Simulation summary

Calculations on AgAl7 in P4/mmm with DFT-PBEsol yield a computed band gap of 0.00 eV.
With DFT-HSE06, we obtain for Cu2Ni in Cmcm a computed band gap of 0.00 eV.
With DFT-HSE06, we obtain for InAlP2 in P-4m2 (at 1.5 GPa) a computed band gap of 2.11 eV. As measured, Al0.5In0.5P (alloy, F-43m) has a smallest direct gap of 2.69 eV (film, 5 K).
With DFT-HSE06, we obtain for ordered BaGaAlSe2.5S1.5 in P1, no. 1 a computed band gap of 3.18 eV.
Calculations on BeZnTe2 in P3m1, no. 156 (-0.75% biaxial strain in the (0001) plane) with DFT-HSE06 yield a computed band gap of 2.50 eV.
With GW (G0W0@r²SCAN), we obtain for ordered AlSeBr0.25Cl0.25I0.5 in P1, no. 1 (on the lattice of Al4Te4BrClI2) a computed band gap of 4.06 eV.
Calculations on MgLaCu2 in Fm-3m, no. 225 (+1.2% biaxial strain in the (111) plane) with DFT-HSE06 yield a computed band gap of 0.00 eV.
Calculations on RuRhGa2 in P4/mmm, no. 123 with DFT-PBEsol yield a computed band gap of 0.00 eV.
With DFT-HSE06, we obtain for ordered Mg0.5Zn0.5S0.5Se0.5 in R3m, no. 160 a computed band gap of 3.05 eV.
Calculations on ordered ZnS0.2Se0.8 in R3m, no. 160 (-2.4% biaxial strain in the (11-20) plane) with GW (G0W0@PBEsol) yield a computed band gap of 2.46 eV. Experiment gives ZnS0.2Se0.8 (P63mc) a band gap of 2.84 eV (nanostructure, UV-vis absorption edge).
With DFT-HSE06, we obtain for Pd8B3C in P422, no. 89 a computed band gap of 0.00 eV.
With DFT-HSE06, we obtain for LaGa2Cu3O6 in C2/m, no. 12 a computed band gap of 2.59 eV.
With DFT-r2SCAN, we obtain for In3GaNP2As in Pm, no. 6 a computed band gap of 0.00 eV.
Calculations on Ba2LaTaO6 in R-3 with evGW@r²SCAN yield a computed band gap of 5.87 eV.
Calculations on ZrSc2Al9 in P-3m1, no. 164 with revTPSS yield a computed band gap of 0.00 eV.
Calculations on Ca2Ta2O7 in Cmcm (at 20 GPa) with DFT-HSE06 yield a computed band gap of 4.48 eV.